{"formula": "Al₂Ni₂TiW", "sg": "Imm2", "xc": "EAM (force field)", "isotropic shear modulus μ (Hill approximation) [GPa]": 46.11, "Hill Young's modulus EH [GPa]": 124.2}
{"formula": "CuPt-ordered InGaSb2", "sg": "R3m", "xc": "PET-OMat-S (machine-learned potential)", "isotropic shear modulus μ (Hill approximation) [GPa]": 20.49, "Hill Young's modulus EH [GPa]": 52.39, "elastic stiffness coefficient c11 [GPa]": 70.99, "elastic stiffness coefficient c12 [GPa]": 26.80, "elastic stiffness coefficient c13 [GPa]": 20.80, "elastic stiffness coefficient c33 [GPa]": 75.75}
{"formula": "Cd₃GeIn₂O₈", "sg": "Cm", "xc": "SevenNet-0 (machine-learned potential)", "isotropic shear modulus μ (Hill approximation) [GPa]": 27.35, "Hill Young's modulus EH [GPa]": 75.80, "νH": 0.386, "polycrystalline longitudinal elastic wave velocity vl [km s⁻¹]": 4.785, "polycrystalline transverse sound velocity [km s⁻¹]": 2.065, "elastic Debye temperature θD [K]": 286.9}
{"formula": "Fe₂MnNi₇Pd₂", "sg": "P4mm", "xc": "PET-OMat-S (machine-learned potential)", "isotropic shear modulus μ (Hill approximation) [GPa]": 85.45, "Hill Young's modulus EH [GPa]": 218.5, "elastic stiffness coefficient c11 [GPa]": 236.9, "elastic stiffness coefficient c12 [GPa]": 125.0, "elastic stiffness coefficient c13 [GPa]": 132.0, "elastic stiffness coefficient c33 [GPa]": 228.1}
{"formula": "alpha-Zr", "xc": "PET-OMat-S (machine-learned potential)", "isotropic shear modulus μ (Hill approximation) [GPa]": 28.43, "Hill Young's modulus EH [GPa]": 77.08, "elastic stiffness coefficient c11 [GPa]": 121.9, "elastic stiffness coefficient c12 [GPa]": 76.35, "elastic stiffness coefficient c13 [GPa]": 61.84, "elastic stiffness coefficient c33 [GPa]": 157.7, "experimental value": "shear modulus 35 GPa (hcp), Young's modulus 96.5 GPa (298 K), C11 144 GPa (experimental value quoted from Landolt-Börnstein), C12 72.8 GPa (single crystal, ultrasonic), C13 65.3 GPa (single crystal, 298 K), C33 164.8 GPa (hcp, single crystal, 298 K)"}
{"formula": "cubic BaPbO3", "sg": "Pm-3m", "xc": "SevenNet-0 (machine-learned potential)", "isotropic shear modulus μ (Hill approximation) [GPa]": 61.45, "Hill Young's modulus EH [GPa]": 152.3, "elastic stiffness coefficient c11 [GPa]": 204.0, "elastic stiffness coefficient c12 [GPa]": 44.27, "elastic stiffness coefficient c44 [GPa]": 51.50}
{"formula": "AsTa", "sg": "I4₁md", "xc": "optB88-vdW", "isotropic shear modulus μ (Hill approximation) [GPa]": 88.73, "Hill Young's modulus EH [GPa]": 226.8, "elastic stiffness coefficient c11 [GPa]": 276.1, "elastic stiffness coefficient c12 [GPa]": 145.3, "elastic stiffness coefficient c13 [GPa]": 117.2, "elastic stiffness coefficient c33 [GPa]": 231.7}
{"formula": "CoMgO₆Ti₂", "sg": "R3", "xc": "rigid-ion Morse (force field)", "isotropic shear modulus μ (Hill approximation) [GPa]": 75.47, "Hill Young's modulus EH [GPa]": 195.8, "elastic stiffness coefficient c11 [GPa]": 319.9, "elastic stiffness coefficient c12 [GPa]": 125.8, "elastic stiffness coefficient c13 [GPa]": 77.53, "elastic stiffness coefficient c33 [GPa]": 261.7}